Computed values

formula & space group & case & method & remark & result & measured \\
\hline
InB3N3As & Pmm2, #25 & - & optB88-vdW & doubtful & hole mass (harmonic mean over directions) 0.524 m_e & - \\
Cu3Zn & Pmmm, #47 & - & r²SCAN & - & computed band gap 0.00 eV & - \\
Li2VF6 & P42/mnm, #136 & - & GGA-PBEsol & - & formation energy -2.94 eV/atom & - \\
ordered Si1.5Ge0.5C & Cm, #8 & - & GGA-PBEsol & - & volume 13.2 Å³/atom & - \\
Ir2CoAl & P3m1, #156 & - & PET-OMat-S (machine-learned potential) & without LO-TO splitting & highest zone-center phonon 369 cm-1 & - \\
HfGeSi2O8 & P2, #3 & - & LAK & doubtful & hole mass (harmonic mean over directions) 2.163 m_e & - \\
ordered In0.5Ga0.5S & P-6m2, #187 & - & PBE+D3 & - & bulk modulus 32 GPa & - \\
TiV2NbO8 & Pmmm, #47 & at 10 GPa & GGA-PBEsol & - & density of states within about 0.4 eV of the Fermi level 0.462 states/eV per atom; spin polarisation near the Fermi level 76.89 %; largest spin moment on one atom 1.048 μB & - \\
spinel-type Li2MoO4 & - & - & GGA-PBEsol & doubtful & hole mass (harmonic mean over directions) 1.864 m_e & - \\
Sr2HfSnO6 & P4/m, #83 & [100] axis strained uniaxially by +1.6% & GGA-PBE & - & lattice constant c 4.165 Å; density 6.744 g/cm³; mean distance to the nearest neighbour 2.197 Å; shortest distance from Sn to its first shell of neighbours 2.076 Å; longest distance from Sn to its first shell of neighbours 2.083 Å; mean transverse strain -0.384 % & - \\
4H-SiC & - & (10-10) in-plane biaxial strain of -1.5%, no out-of-plane cell relaxation & GGA-PBEsol & - & electron effective mass 0.34 m_e & unstrained SiC (4H, P63mc): electron mass 0.36 m_e (300 K) \\
Ag4Cu3Al & Pmm2 & +2% biaxial strain in the (100) plane & LDA & - & volume 14.5 Å³/atom & - \\
ZrN & P63/mmc, #194 & initial structure: P63/mmc & SCAN & - & density of states within about 0.2 eV of the Fermi level 0.253 states/eV per atom & - \\
NbW2MoSi8 & Cmmm, #65 & - & GGA-PBE & - & computed band gap 0.00 eV & - \\
Mg4S2SeTe & P3m1, #156 & biaxial ε_∥ = -4.5%, (0001) plane & PET-OMat-S (machine-learned potential) & - & volume 25.2 Å³/atom & - \\
MgGeSi2O6 & R3, #146 & - & MACE-MPA-0 (machine-learned potential) & doubtful: it relaxed to a cell whose proportions differ from the given one's by over 8% & elastic constant C11 225.2 GPa; elastic constant C12 77.61 GPa; elastic constant C13 4.89 GPa; elastic constant C33 41.67 GPa; elastic constant C44 -12.89 GPa & - \\
cubic CsPbBr3 & - & biaxial ε_∥ = +0.75%, (001) plane & GGA-PBEsol & - & hole mass (harmonic mean over directions) 0.119 m_e & unstrained CsPbBr3 (Pnma): hole mass 0.24 m_e (single crystal, angle-resolved photoelectron spectroscopy) \\
Li6MnO4 & P42/nmc, #137 & - & r²SCAN & - & magnetic moment 0.46 μB/atom & - \\
Hf2Ag & I4/mmm, #139 & biaxial ε_∥ = +3%, (001) plane & r²SCAN & doubtful: differences from other cells or methods may come from unequal k-meshes, smearings or other settings; without LO-TO splitting & highest zone-center phonon 159 cm-1 & - \\
Cd2ZnTe3 & Cm & - & GGA-PBE & without LO-TO splitting & highest zone-center phonon 163 cm-1 & - \\
β-Ge3N4 & - & initial structure: P63 & r²SCAN & doubtful: it includes the strain energy of another functional's geometry & formation energy -0.14 eV/atom & Ge3N4 (phase not stated): formation enthalpy -61.9 kJ/mol (298 K) \\
YTe & P-6m2, #187 & biaxial ε_∥ = +2.25%, (0001) plane & SCAN & - & density of states within about 0.2 eV of the Fermi level 1.343 states/eV per atom; mean Fermi velocity 2.730 10⁵ m/s; energy relative to the unstrained cell 9.375 meV/atom; mean in-plane stress, positive in tension 2.297 GPa & - \\
ordered Mg0.8Zn0.2O & R-3m, #166 & - & vdW-DF & - & hole mass (harmonic mean over directions) 1.212 m_e & - \\
SbFeO2F2 & C2/c & +2% biaxial strain in the (100) plane & GGA-PBEsol & doubtful & electron effective mass 6.26 m_e & - \\
ordered In0.75Al0.25P & I212121, #24 & - & HSE03 & - & computed band gap 1.88 eV & In0.75Al0.25P (alloy, P63mc): band gap 2.05 eV (nanostructure, 300 K, cathodoluminescence) \\
Sb2Hf2O7 & Fd-3m, #227 & - & GGA-PBEsol & - & volume 13.3 Å³/atom & - \\
MgZnGe2O6 & R3, #146 & - & GGA-PBE & doubtful: it includes the strain energy of another functional's geometry & formation energy -1.82 eV/atom & - \\
RbAgCl2 & P-3m1 & - & GGA-PBEsol & - & lowest optical phonon at the zone centre (negative if imaginary) 53.54 cm⁻¹ & - \\
ZrS2 & - & two-dimensional structure, uniaxially strained by +0.75% along a shortest lattice vector & SCAN & - & electron affinity 5.26 eV & - \\
ScNbCS & R3m, #160 & [0001] axis strained uniaxially by -0.8% & r²SCAN & - & lattice constant a 3.353 Å; lattice constant c 17.65 Å; density 5.272 g/cm³; mean distance to the nearest neighbour 2.333 Å; shortest distance from S to its first shell of neighbours 2.594 Å; longest distance from S to its first shell of neighbours 2.673 Å & - \\
ordered Si0.5Sn0.5 & P63mc, #186 & initial structure: P63mc, variant 1 & GGA-PBEsol & - & energy relative to the R3m structure 2.11 meV/atom & - \\
Sr2GaSbO6 & Fm-3m & - & GGA-PBEsol & - & computed smallest direct gap 1.024 eV & - \\